As measured, CuInS2 (I-42d) has a volume of 21.20 Å³/atom (diffraction). According to PET-OMat-S (machine-learned potential), CuAu-ordered copper indium sulfide (P-4m2) has a volume of 21.7 Å³ per atom.

According to DFT-r2SCAN, Ni7Mo6 (R-3m) (uniaxially strained by +2% along [1-100]) has a volume of 12.7 Å³ per atom.